## Ir6WMn [P-6m2]
vdW-DF2 results
remark: not the ground state
DOS within ~0.4 eV of EF: 0.895 states/eV per atom
spin polarisation near the Fermi level: 34.89 %
highest spin magnetic moment among all atomic sites: 2.945 μ_B
ΔE_mix vs. P63/mmc WIr3 and P63/mmc MnIr3: -9.956 meV per atom

## CoGa4Al [I4/mcm], neutral Co vacancy, 24-atom cell
GGA-PBEsol results
DOS within ~0.4 eV of EF: 0.367 states/eV per atom

## IrNi3GeSi3 [R3]
GGA-PBEsol results
DOS within ~0.4 eV of EF: 0.339 states/eV per atom

## AgNi6S8 [R-3]
r²SCAN results
DOS within ~0.4 eV of EF: 0.530 states/eV per atom

## V2MgO4 [Imma]
optB86b-vdW results
DOS within ~0.4 eV of EF: 0.447 states/eV per atom
spin polarisation near the Fermi level: 86.58 %
highest spin magnetic moment among all atomic sites: 2.015 μ_B
experiment: V2MgO4 (tetragonally distorted spinel, I-4m2): ordered moment 0.47 μB (for V, neutron diffraction)

## Al8Pd2Ce [C2/m]
rVV10 results
DOS within ~0.4 eV of EF: 0.721 states/eV per atom
spin polarisation near the Fermi level: 43.21 %
highest spin magnetic moment among all atomic sites: 0.640 μ_B

## Cu5Rh4 [I4/mmm], neutral interstitial N, cell size N_atoms = 27
GGA-PBEsol results
DOS within ~0.4 eV of EF: 0.976 states/eV per atom

## InSc7 [Fm-3m]
r2SCAN-L results
remark: doubtful: the average over energy may be far from the value at the Fermi level itself, and can even change the other way
DOS within ~0.4 eV of EF: 1.539 states/eV per atom

## Al2TaHf3C2 [P3m1], neutral vacancy on the Hf sublattice (site 1 of 3), cell size N_atoms = 32
optB88-vdW results
DOS within ~0.4 eV of EF: 0.361 states/eV per atom

## 3R-NbSe2 [R3m]
vdW-DF2 results
DOS within ~0.4 eV of EF: 0.768 states/eV per atom

## Au2RuZr [P4/mmm], neutral Zr-on-Ru antisite defect, cell size N_atoms = 32
MVS results
remark: doubtful
DOS within ~0.4 eV of EF: 0.401 states/eV per atom

## Mg11AuZn2Ga2 [P1], close pair
HSE results
DOS within ~0.4 eV of EF: 0.322 states/eV per atom